Calculated properties

Compound  Space group  System  Method  Remark  Result  measured
Sr2PdGe  Amm2  -  PET-MAD-S 1.6 (machine-learned potential)  -  bulk modulus 45 GPa  -
ZnPtAs  #216  -  PET-OMat-S (machine-learned potential)  -  elastic constant C11 117.2 GPa; elastic constant C12 117.5 GPa; elastic constant C44 11.62 GPa  -
Mg₆Ga₃Si₂Ge  #5  -  AM05  doubtful: it includes the strain energy of another functional's geometry  formation energy -0.12 eV/atom  -
SnGe₅S₂Te₄  #8  uniaxial strain ∥ [100]: +1%  PBEsol  -  volume 25.0 Å³/atom  -
Au2GeTe3  Imm2  -  LDA  doubtful: it includes the strain energy of another functional's geometry  formation energy 0.01 eV/atom  -
CeNI  #129  -  HSE06+D3(BJ)  -  electron effective mass 2.42 m_e  -
wurtzite cadmium selenide  -  under an applied pressure of 1 GPa  HSE06  -  theoretical band gap 1.61 eV  CdSe (wurtzite, P63mc) at ambient pressure: band gap = 1.75 eV (298 K)
BiCrO₃ (bismuth chromite)  #167  -  r²SCAN  not the ground state  hole mass (harmonic mean over directions) 1.871 m_e; largest spin moment on one atom 2.395 μB  BiCrO3 (monoclinic distorted perovskite, C2/c): ordered moment = 2.55 μB (powder, for Cr, neutron diffraction)
CuCdGaTe₃  #8  -  MACE-MPA-0 (machine-learned potential)  without LO-TO splitting  highest zone-center phonon 191 cm-1  -
Cd3HgTe4  R3m  +2.25% uniaxial strain along [1-100], other dimensions held  r²SCAN  without LO-TO splitting  highest zone-center phonon 150 cm-1  -
NbZn  #11  -  r²SCAN  -  density 8.233 g/cm³; mean distance to the nearest neighbour 2.718 Å; lattice constant a 2.834 Å; lattice constant b 4.514 Å; lattice constant c 5.005 Å; β of the conventional cell 94.18 °  -
Y6MoO12  R-3  -  PET-MAD-S 1.6 (machine-learned potential)  -  shear modulus (Hill average) 68.93 GPa; Young's modulus (Hill average) 178.9 GPa; elastic constant C11 232.6 GPa; elastic constant C12 118.0 GPa; elastic constant C13 92.10 GPa; elastic constant C33 258.4 GPa  -
NaCuS  #194  -  vdW-DF2  doubtful: the gap is so narrow that the bands may be crossed or inverted  theoretical smallest direct gap 0.142 eV  -
Y₂VAsO₈  #119  -  r²SCAN  -  transverse speed of sound in a polycrystal 3.537 km/s; elastic Debye temperature 498.5 K  -
TiSi₂C₃  #186  uniaxial strain ∥ [0001]: +3%  PET-MAD-S 1.6 (machine-learned potential)  -  mean lattice thermal conductivity at 300 K 140.9 W/(m K); lattice thermal conductivity across the c axis at 300 K 175.9 W/(m K); lattice thermal conductivity along the c axis at 300 K 70.93 W/(m K); mean lattice thermal conductivity at 300 K with a single isotope of each element 158.8 W/(m K)  -
PtSeS  P3m1  -  r²SCAN+D3(BJ)  -  density 8.615 g/cm³; mean distance to the nearest neighbour 2.441 Å; mean distance from S to its 3 nearest neighbours 2.420 Å; mean distance from Se to its 3 nearest neighbours 2.483 Å  -